As measured, NaZnSb (P4/nmm) has a volume of 24.61 Å³/atom (diffraction).
Q: What does r2SCAN meta-GGA give for sodium zinc antimonide (NaZnSb) [P4/nmm, no. 129]?
A: The volume per atom is 24.2 Å^3/atom.

In experiments on GeSe (Pnma), the volume is 22.91 Å³/atom (diffraction).
Task: estimate the vdW-DF-cx result for orthorhombic GeSe.
Answer: volume per atom 23.0 Å^3/atom

Task: estimate the HSE06 hybrid DFT result for gallium aluminum nitride (Ga2AlN3) [Cmc2_1, no. 36].
Answer: volume per atom 11.0 Å^3/atom

Task: estimate the r2SCAN+D4 result for Si2SbH [Pnma, no. 62].
Answer: volume per atom 21.4 Å^3/atom

Task: estimate the r2SCAN+rVV10 result for Ca2ZnGa2 intermetallic [Cmcm, no. 63].
Answer: volume per atom 22.6 Å^3/atom

Task: estimate the r2SCAN meta-GGA result for rubidium copper silver phosphide (Rb3CuAg2P2) [C2/m, no. 12].
Answer: volume per atom 27.7 Å^3/atom

Q: What does r2SCAN meta-GGA give for HfCu2 intermetallic [P6/mmm, no. 191]?
A: The volume per atom is 14.8 Å^3/atom.

Task: estimate the r2SCAN meta-GGA result for LaHSe [P6_3/mmc, no. 194].
Answer: volume per atom 19.8 Å^3/atom

Q: What does vdW-DF-cx give for BiO(NO3) [Aem2, no. 39]?
A: The volume per atom is 13.9 Å^3/atom.

Task: estimate the DFT (PBEsol) result for Hf3Ta3SiAs2 [P-62m].
Answer: volume per atom 17.3 Å^3/atom

Task: estimate the r2SCAN meta-GGA result for LiBiTi2O6 [R3].
Answer: volume per atom 11.4 Å^3/atom

When B2O3 (P3121) is measured, the volume is 9.05 Å³/atom (diffraction).
Task: estimate the r2SCAN meta-GGA result for B2O3 [Imm2, no. 44].
Answer: volume per atom 7.4 Å^3/atom

In the lab, Sb2OS2 (P-1) shows a volume of 21.36 Å³/atom (diffraction).
Task: estimate the r2SCAN+D4 result for Sb2OS2 [P21/c].
Answer: volume per atom 21.8 Å^3/atom

Measurements on PtHg2 (P4/mmm) find a volume of 21.33 Å³/atom (diffraction).
Q: What does r2SCAN meta-GGA give for PtHg2 intermetallic [P4/mmm, no. 123]?
A: The volume per atom is 22.3 Å^3/atom.

Task: estimate the r2SCAN meta-GGA result for lithium protactinium nitride (LiPaN2) [I4_1/amd, no. 141].
Answer: volume per atom 13.9 Å^3/atom

Experimentally, LiZnPS4 (I-4) has a volume of 20.96 Å³/atom (diffraction).
Q: What does optB86b-vdW give for LiZnPS4 [I-4]?
A: The volume per atom is 21.0 Å^3/atom.

Task: estimate the r2SCAN meta-GGA result for tetragonal double perovskite Ba2YTaO6.
Answer: volume per atom 15.1 Å^3/atom

Task: estimate the r2SCAN meta-GGA result for calcium nitride (Ca3N) [P6_3/mcm, no. 193].
Answer: volume per atom 29.5 Å^3/atom

Task: estimate the r2SCAN meta-GGA result for SrPbBi intermetallic [P6_3/mmc, no. 194].
Answer: volume per atom 34.9 Å^3/atom

Q: What does DFT (PBE) give for Ca2YbAl2H2 [I4/mmm]?
A: The volume per atom is 20.1 Å^3/atom.

Q: What does r2SCAN+rVV10 give for Hf5Si3N [I4/mcm, no. 140]?
A: The volume per atom is 16.9 Å^3/atom.

Q: What does r2SCAN meta-GGA give for Li3Pt2Sb2 [R-3m] (no spin)?
A: The volume per atom is 18.4 Å^3/atom.

When ZrSiTe (P4/nmm) is measured, the volume is 21.66 Å³/atom (295 K, diffraction).
Task: estimate the DFT (PBEsol) result for ZrSiTe [P4/nmm, no. 129].
Answer: volume per atom 20.8 Å^3/atom

When Fe2MnSi (Fm-3m) is measured, the volume is 10.92 Å³/atom (diffraction).
Task: estimate the r2SCAN meta-GGA result for Fe2MnSi [Fm-3m].
Answer: volume per atom 10.8 Å^3/atom